Crystal & Space group & System & Method & Remark & Formation energy [eV atom⁻¹] & measured \\
\hline
hexagonal GST-147 & #164 & - & DFT (LDA) & doubtful: it includes the strain energy of another functional's geometry & -0.09 & formation enthalpy = -135.32 kJ/mol (layered tetradymite-like, 298 K, silver-saturated, extrapolated from 455-505 K, EMF of galvanic cells) \\
TaPI & #187 & ordered, space group P$\bar{6}$m2, 35% unlike pairs & r2SCAN+D3(BJ) & - & -0.30 & - \\
K2ZnSiSe4 & I-4 & - & DFT (PBE) & - & -0.88 & - \\
VNb$_{2}$Hf$_{2}$C$_{5}$ & #160 & - & DFT (PBEsol) & - & -0.74 & - \\
GaW$_{4}$Te$_{8}$ & #216 & - & PET-MAD-S 1.6 (machine-learned potential) & - & -0.09 & - \\
MnP-type nickel monosilicide & - & - & DFT (LDA) & doubtful: it includes the strain energy of another functional's geometry & -0.57 & formation enthalpy = -86.3 kJ/mol, or -0.447 eV/atom \\
orthorhombic WMoP2I2 & Pmc21 & - & rev-vdW-DF2 & - & -0.06 & - \\
hafnium carbide (HfC) & #194 & starting model isostructural with NiAs & DFT (LDA) & doubtful: it includes the strain energy of another functional's geometry & -0.50 & HfC (NaCl-type, Fm-3m): formation enthalpy = -208 kJ/mol \\
Mn2CoAuSb2 & R3m & - & PET-OMat-S (machine-learned potential) & - & -0.07 & - \\
InAl2P2As & P3m1 & - & optB88-vdW & - & -0.50 & - \\
HfGe$_{2}$SiO$_{8}$ & #12 & - & SCAN & doubtful: it includes the strain energy of another functional's geometry & -2.57 & - \\
iron(II,III) sulfide (Fe$_{3}$S$_{4}$) & #227 & - & DFT (PBEsol) & - & -0.49 & - \\
ReTiS$_{3}$Se & #156 & - & PBE+D3(BJ) & - & -0.78 & - \\
HfTaSiGe & Pmmm & - & PET-OMAD-S (machine-learned potential) & - & -0.37 & - \\
LiNaO & P4/nmm & - & DFT (LDA) & - & -1.79 & - \\
Li$_{2}$HOCl & #62 & - & PBE+D3(BJ) & - & -1.73 & - \\